crystal, symmetry, system, functional, remark, result, observed
ordered LiTe0.5S1.5 (001), "P2_1/c, No. 14", film thickness 7.7 Å, N12-SX, -, theoretical bandgap energy 1.93 eV, "bulk LiTe0.5S1.5 (P21/c): optical gap 1.95 eV (at an unstated temperature, from the optical absorption spectrum)"
LaCuCoP2 (100), "I-4m2, No. 119", film thickness 3.9 Å, HSE06, doubtful: it includes the strain energy of another functional's geometry, surface energy per unit area 1.06 J m-2, -
Mg2LaPt, "Cmcm, No. 63", "Mg-site Li (Li_Mg), 1 out of 12", r²SCAN, -, length of lattice vector a 4.281 Å; length of lattice vector b 10.47 Å; c lattice constant 8.337 Å; average distance from the dopant site to its 12 nearest neighbors 3.200 Å; per-atom volume change ΔV/V_0 -0.423 %, -
Ni3Sn2Sb2, Cm, "(010) surface, 6.0 Å film", PBEsol, -, surface energy per unit area 1.09 J m-2, -